1. Mg₂AgZn in Fm3̄m, neutral Mg-on-Ag antisite defect (MgAg), 32-atom supercell, elemental reference states: PET-MAD-S 1.6 (machine-learned potential) formation energy 0.6 eV
2. beta-GaSe in P63/mmc, sheet, 1 layer: HSE06+D3(BJ) ionization energy 6.3 eV [measured: GaSe (phase not stated): ionisation energy 5.4 eV]
3. Sn2Ge2Hf3SiO16 in Pmm2: GGA-PBE calculated energy band gap 1.8 eV
4. Ga₃Al₂AsSb₄ in Imm2: GGA-PBEsol (remark: doubtful: the gap is so narrow that the bands may be inverted) effective mass of electrons 0.03 m_0
5. PbGePBr in Pmn2₁: HSE06 calculated smallest valence-to-conduction band gap at the same k-point 1.528 eV
6. In₃PAsSb in P3m1, (112̄0) facet, slab thickness = 4.4 Å: GGA-PBE electron affinity χ 3.6 eV
7. GaS, neutral S vacancy in a sheet, 36-atom cell: r2SCAN+D3(BJ) electron affinity χ 4.8 eV
8. GeSi₃O₈ in C2/m, neutral missing O atom (VO) (site 1 of 3), periodic cell with 36 atoms: GGA-PBE calculated widest band gap in the vicinity of the Fermi level 3.379 eV, calculated energy gap between occupied and unoccupied states 3.379 eV
9. Y₂In₂Sc₄Al₃GaN₁₂ in C2: MACE-MPA-0 (machine-learned potential) maximum zone-centre vibrational frequency of the computational cell 613.6 1/cm, YInSc₂Al₂N₆–YInSc₂Ga₂N₆ mixing energy (C2 endmembers as reference) -3.219 meV per atom
10. rock-salt rubidium bromide, neutral missing Rb atom (VRb), periodic cell with 32 atoms: GGA-PBEsol calculated widest band gap in the vicinity of the Fermi level 4.334 eV, calculated energy gap between occupied and unoccupied states 0.000 eV [measured: undoped RbBr (NaCl structure, Fm-3m): band gap 7.51 eV]
11. SO6I2 in C2/c: PBE+D3(BJ) (remark: doubtful) harmonic average of the effective mass of holes over crystal directions 1.144 m_0
12. Ba3SrSi8 in R32, neutral H interstitial, 24-atom cell, from the pure elements: rSCAN (remark: doubtful: it includes the strain energy of another functional's geometry) formation energy 0.2 eV
13. Cs₂PtC₂ in P3̄m1: PET-OMat-S (machine-learned potential) V/N 30 Å3/atom [measured: volume 28.71 Å³/atom (diffraction)]
14. NiCo₂Si₆ in Immm: GGA-PBEsol lattice parameter a 3.775 Å, length of lattice vector b 5.340 Å, c-axis lattice parameter 11.31 Å, density 5.024 g/cm^3, nearest-neighbor distance averaged over all atoms 2.303 Å, average distance from Co to its 8 nearest neighbors 2.303 Å
15. NiAs-type IrSn in P6₃/mmc, (101̄0) facet, slab thickness = 10.4 Å: r²SCAN (remark: doubtful: it includes the strain energy of another functional's geometry) surface energy γ 1.3 J m⁻²
16. SrPdAuGe₂ in F222: r²SCAN density 8.645 g/cm^3, nearest-neighbor distance averaged over all atoms 2.738 Å, average distance from Pd to its 4 nearest neighbors 2.582 Å, average distance from Au to its 4 nearest neighbors 2.582 Å
17. TaNbS₂Te₂ in P6̄m2, neutral missing Te atom (VTe), periodic cell with 24 atoms: PBE+D3(BJ) average outward relaxation of the first-neighbor shell around the defect -0.192 Å, max. displacement of host atoms 0.239 Å
18. ditantalum pentoxide, thin film exposing the (010) face, approximately 13 Å thick, with Se on the outermost O sites: GGA-PBE (remark: doubtful) electronic density of states near the Fermi level (within about 0.2 eV) 0.394 states/eV per atom
19. MnP-type NiSi in Pnma, (001) surface, 11.3 Å film: LDA (remark: doubtful: it includes the strain energy of another functional's geometry) surface energy γ 2.2 J m⁻²
20. AgSn₂ in Fm3̄m: GGA-PBE formation enthalpy 0.0 eV/atom
21. Sb4S3Te3 in C2/m, (010) surface, 6.1 Å film: GGA-PBE ionization energy 4.7 eV
22. FeCr2S4 in Fd-3m, neutral Fe-on-Cr antisite, 28-atom cell, from the pure elements: SevenNet-l3i5 (machine-learned potential) formation energy 0.7 eV
23. Fe₂SSe in P4mm, atomically thin sheet, 2-layer-thick film: rev-vdW-DF2 (remark: doubtful) electronic density of states near the Fermi level (within about 0.2 eV) 0.624 states/eV per atom
24. BaNa2S2 in P-3m1, neutral S vacancy, 30-atom cell, from the pure elements: PET-OMat-S (machine-learned potential) formation energy 4.3 eV
25. Cu2In2SSe3 in C2: PET-MAD-S 1.6 (machine-learned potential) G_VRH 21.87 GPa, E_Hill 58.54 GPa, Poisson's ratio ν_H in the Hill approximation 0.339
26. LuOs₃B₂ in P6/mmm, Ru dopant on an Os site (RuOs), sublattice concentration 1/18: r2SCAN+SOC electronic density of states near the Fermi level (within about 0.4 eV) 0.545 states/eV per atom
27. ZrNb2 in Fmmm, (010) surface, 9.9 Å film: PW91 work function 4.3 eV
28. PtSeTe in P3m1: GGA-PBE lattice parameter a 3.950 Å, c-axis lattice parameter 5.226 Å, density 9.445 g/cm^3, nearest-neighbor distance averaged over all atoms 2.627 Å, shortest interatomic distance d_min 2.605 Å
29. MgZnCl₄ in P2/m, atomically thin sheet, 1 monolayer: HSE06@PBE electron affinity χ 2.9 eV
30. NiAs-type PtSb in P6₃/mmc, (101̄0) facet, slab thickness = 7.3 Å: WC electronic density of states near the Fermi level (within about 0.2 eV) 0.743 states/eV per atom
31. rock-salt SrTe in Fm-3m, (110) surface, 4.7 Å film: GGA-PBE ionization energy 4.1 eV
32. AuGa2 in Fm-3m, (110) surface, 6.6 Å film: GGA-PBE work function 4.3 eV